Calculated properties

HSE06 hybrid DFT gives CuAlSeS (Cc, monoclinic) a formation energy of -0.9 eV atom⁻¹. DFT (PBEsol) predicts that stannite Cu$_2$CdSnSe$_4$ (I$\bar{4}$2m, tetragonal) has a V/N of 24 Å³ per atom. Experimentally, it has a volume of 24.26 Å³/atom (diffraction). r2SCAN+U predicts that Ni5MnO4(BO3)2 (Pnma) has a maximum local moment m$_{max}$ of 2.67 μ_B, a magnetisation μ$_{0M}$ of 0.00 T and an E(lowest non-FM order) − E(FM) of -35 meV per magnetic atom. r2SCAN+rVV10 predicts that BiCoO$_3$ (Pnma, orthorhombic) has a magnetic moment per atom of 0.0 Bohr magnetons per atom. r2SCAN+rVV10 gives the (001) surface of WCd11As24 (C222) an E$_{surf}$ of 0.6 J/m2. r2SCAN meta-GGA predicts that the (111) surface of YSc3O6 (Ia-3) has a semi-local DFT electron affinity (EA) of 2.26 eV and an ionization potential (semilocal DFT) of 6.43 eV. DFT (PBEsol) gives ScNb$_{31}$N$_{32}$ (Pm$\bar{3}$m, cubic) a formation energy of -1.2 eV atom⁻¹. r2SCAN meta-GGA predicts that CrNi$_6$Sn (P4/mmm, tetragonal) has a maximum local moment m$_{max}$ of 2.36 μ_B, a magnetisation μ$_{0M}$ of 0.27 T, an absolute spin polarisation at the Fermi level of 47 % and an E(lowest non-FM order) − E(FM) of 36 meV per magnetic atom. HSE06 hybrid DFT gives Mg$_4$Te$_3$Se (P$\bar{4}$m2, tetragonal) a calculated E$_{gap}$ of 3.1 eV. r2SCAN meta-GGA gives the (021) WAl$_4$ surface (Cm, monoclinic) an E$_{surf}$ of 1.6 J/m2. r2SCAN meta-GGA gives Zr3As2 (Pnma) an elongation of the crystal's equilibrium form of 1.08, a flatness of the equilibrium crystal habit of 1.03, a dominant facet family's share of the equilibrium crystal shape (ECS) area of 26 %, a weighted surface energy γ̄ (Wulff shape) of 1.54 J/m2, a formation energy E$_f$ of 5 nm NPs of -0.956 eV atom⁻¹ and a Wadell sphericity of the Wulff polyhedron of 0.95. r2SCAN meta-GGA predicts that the (312) TiRh$_4$ surface (I4/m, tetragonal) has an E$_{surf}$ of 2.5 J/m2. r2SCAN meta-GGA gives AgZn$_2$BO$_4$ (Pmn2$_1$, orthorhombic) an electronic part of the relative permittivity at the r²SCAN level of 4.25. r2SCAN meta-GGA predicts that the (22$\bar{1}$) Zn$_{16}$Ti$_7$GeO$_{32}$ surface (C2/m, monoclinic) (remark: may be polar) has an E$_{surf}$ of 1.4 J/m2. the study of a defect (r2SCAN, against HSE06's band edges) gives a selenium interstitial (Se$_{i}$) in orthorhombic YF$_3$ a ΔH$_f$ of the defect at E$_F$ = E$_{VBM}$ + E$_g$/2 in its most favorable growth limit of 6.03 eV and an interstitial formation energy at mid-gap (elemental reference) of 6.03 eV. r2SCAN meta-GGA gives Hf$_{12}$Sn$_3$IrO$_{32}$ (C2, monoclinic) (remark: the magnetic order is undecided) a maximum local moment m$_{max}$ of 0.49 μ_B, a magnetisation μ$_{0M}$ of 0.02 T and an E(lowest non-FM order) − E(FM) of 0.0 meV per magnetic atom. r2SCAN meta-GGA gives Li$_3$Ni$_2$Al$_4$ (P$\bar{3}$m1, trigonal) a V/N of 13 Å³ per atom. a fit to the RPA's screening (on r2SCAN's bands) gives NiSi$_3$P$_4$ (I$\bar{4}$2m, tetragonal) a range-separation parameter μ of 1.29 Å⁻¹. rev-vdW-DF2 gives MgCd$_2$ZnTe$_4$ (I$\bar{4}$, tetragonal) a magnetic moment per atom of 0.0 Bohr magnetons per atom. the study of a defect in HSE06 (with r2SCAN's lattice and size correction) predicts that a chromium substitutional on gallium (Cr$_{Ga}$) in ZnGaAlO$_4$ (Imma, orthorhombic) has an E$_C$ − E$_D$ (HSE06) of 3.87 eV and an ionisation energy of the defect's deepest level with respect to the nearer band edge (HSE06) of 1.24 eV. band alignment in G0W0 (on r2SCAN's bands) predicts that the (010) Sb(BF$_4$)F$_4$ surface (Cmcm, orthorhombic) has an IP (G0W0) of 13.91 eV and a depth of the G0W0 conduction band minimum below the vacuum level at the most stable surface of 3.84 eV. r2SCAN, with faces that a learned potential relaxed and DFT didn't gives Li$_3$IrO$_4$ (Cmmm, orthorhombic) an energy of formation of a 5 nm nanocrystal based on surface slabs optimised with an ML potential instead of DFT of -1.564 eV atom⁻¹. HSE06 hybrid DFT predicts that Hg$_5$Se$_4$S (R3m, rhombohedral) has a calculated E$_{gap}$ of 0.0 eV. HSE06 hybrid DFT gives FeGeO$_3$ clinopyroxene a V/N of 12 Å³ per atom. Experimentally, it has a volume of 11.36 Å³/atom (diffraction).